Calculated properties

| compound | symmetry | system | functional | remark | magnetic moment per atom [μB per atom] | experiment |
|---|---|---|---|---|---|---|
| orthorhombic calcium magnesium vanadium oxide CaMg2VO4 | Cmmm | - | PBEsol+U | not the ground state | 0.38 | - |
| NaGdSe2 | R-3m | -1.6% biaxial strain in the (0001) plane | BLYP+U | - | 1.75 | - |
| B2 CoSi | - | -2.25% biaxial strain in the (001) plane | DFT-LDA | - | 0.16 | - |
| monoclinic strontium chromium niobium oxide Sr2CrNbO6 | C2/m | +1% uniaxial strain along [010] | BEEF-vdW | not the ground state | 0.30 | - |
| NaBVO4 | I-4 | - | DFT-LDA | - | 0.14 | - |
| trigonal hafnium vanadium iodide HfVI6 | P-31m | - | v2-sregTM | not the ground state | 0.38 | - |
| tetragonal Ti3Ag4 intermetallic | I4/mmm | - | HISS | - | 0.12 | - |
| Ge2MnSe4 | R-3m | at 2 GPa | r²SCAN | - | 0.52 | - |
| rhombohedral copper hafnium oxide CuHfO3 | R3c | - | PBEsol+SOC | - | 0.19 | - |
| monoclinic MgPt2Ni intermetallic | C2/m | - | rev-vdW-DF2 | - | 0.14 | - |
| rhombohedral InFeB2O6 | R-3 | - | mTASK | not the ground state | 0.50 | - |
| rhombohedral iron oxide Fe2O3 | R-3c | - | BLYP | - | 0.40 | saturation moment per atom 0.002 μB (α (hematite), in a saturating field, along perpendicular to [111], weak ferromagnetic moment of canted antiferromagnet) |
| Heusler TiCo2Sn | - | - | HSE12 | doubtful | 0.52 | saturation moment per atom 0.49 μB |
| tetragonal Sr2Fe2OS2F2 | I4/mmm | - | GGA-PBEsol | - | 0.76 | - |
| tetragonal potassium nickel bromide K2NiBr5 | I4mm | - | MS1 | - | 0.12 | - |
| cubic chromium silver sulfide CrAg3S4 | P-43m | on the lattice of CrAg3Se4 | PBEsol+SOC | - | 0.14 | - |